First-principles data

Formula & Space group & System & Theory & Formation energy from the elements [eV/atom] & experimental value \\
\hline
kesterite Cu2ZnGeS4 & I-4 & - & BEEF-vdW & -0.5 & - \\
Bi$_2$I$_4$O$_{13}$ & P2$_1$2$_1$2$_1$, No. 19 & - & HSE & -0.5 & - \\
tetragonal ErPO$_4$ & - & - & rev-vdW-DF2 & -3.2 & formation enthalpy = -1985 kJ/mol (powder, 298 K, oxide-melt drop solution calorimetry) \\
AlZr$_3$ & Pm$\bar{3}$m, No. 221 & - & rev-vdW-DF2 & -0.3 & - \\
Ti$_2$Na$_2$Sb$_2$O & I4/mmm, No. 139 & - & rev-vdW-DF2 & -1.1 & - \\
B2 AgMg & - & - & rev-vdW-DF2 & -0.3 & formation enthalpy = -36.9 kJ/mol, or -0.191 eV per atom (at 273 K, by solution calorimetry) \\
GaCd$_2$AgS$_4$ & Pmn2$_1$, No. 31 & - & r²SCAN+D4 & -0.7 & - \\
melilite-type MgSr$_2$Si$_2$O$_7$ & - & - & r²SCAN & -3.2 & formation enthalpy = -921.74 kcal/mol (298 K) \\
UO & Fm$\bar{3}$m, No. 225 & - & LDA & -2.5 & - \\
cervantite (SbO$_2$) & - & - & revPBE & -1.2 & formation enthalpy = -453.6 kJ/mol (298 K, Kubaschewski thermochemical tables) \\
C14 Al$_2$Hf & P6$_3$/mmc, No. 194 & - & r²SCAN & -0.5 & - \\
B2 ScAg & Pm-3m & on the r2SCAN structure & RPA & -0.2 & formation enthalpy = -52.5 kJ/mol \\